## LiClO4 (Pnma)
RPBE results
length of lattice vector a: 8.960 Å
b-axis lattice constant: 7.393 Å
cell length c: 5.118 Å
lab value: a = 8.657, b = 6.913, c = 4.832 Å (diffraction, on the paper's own axes)

## cubic diamond (carbon)
B3LYP results
length of lattice vector a: 3.568 Å
lab value: a = 3.567 Å (diamond, 300 K)

## CsDyZnTe₃ (Cmcm)
RPBE results
length of lattice vector a: 4.518 Å
b-axis lattice constant: 17.937 Å
cell length c: 11.933 Å
lab value: a = 4.384, b = 16.709, c = 11.619 Å (153 K, diffraction, on the paper's own axes)

## YAB (yttrium aluminum borate) (R32)
revTPSS results
length of lattice vector a: 9.322 Å
cell length c: 7.234 Å
lab value: a = 9.286, c = 7.231 Å (huntite-type trigonal, single crystal, 296 K, hexagonal setting, single-crystal X-ray diffraction)

## CsBiGeS₄ (P2₁/c)
HSE results
length of lattice vector a: 6.715 Å
b-axis lattice constant: 7.075 Å
cell length c: 19.462 Å
unit-cell angle β: 111.89 deg

## A15 Mo₃Al (Pm3̄n)
r2SCANh results
length of lattice vector a: 4.930 Å
lab value: a = 4.95 Å (A15)

## CaWO4 (I41/a)
rev-vdW-DF2 results
length of lattice vector a: 5.247 Å
cell length c: 11.361 Å
lab value: a = 5.242, c = 11.372 Å (scheelite, 298 K, X-ray diffraction)

## C15 ZrMo₂ (Fd3̄m)
SCAN results
length of lattice vector a: 7.575 Å
lab value: a = 7.591 Å (Laves)

## antifluorite Li2Te (Fm-3m)
r2SCAN0 results
length of lattice vector a: 6.494 Å
lab value: a = 6.504 Å (antifluorite)

## Zr₅Sn₃ (P6₃/mcm)
r²SCAN results
length of lattice vector a: 8.522 Å
lab value: a = 8.46, c = 5.78 Å (D8_8 type, single crystal, X-ray diffraction)

## TlCuSe2 (I-42d)
r2SCAN+D3 results
length of lattice vector a: 5.857 Å
cell length c: 11.774 Å
lab value: a = 5.844, c = 11.65 Å (chalcopyrite, 298 K, low-temperature form)

## lead(II,IV) oxide (P4₂/mbc)
HSEsol results
length of lattice vector a: 8.809 Å
cell length c: 6.551 Å
lab value: a = 8.815, c = 6.565 Å (minium, 298 K, X-ray diffraction)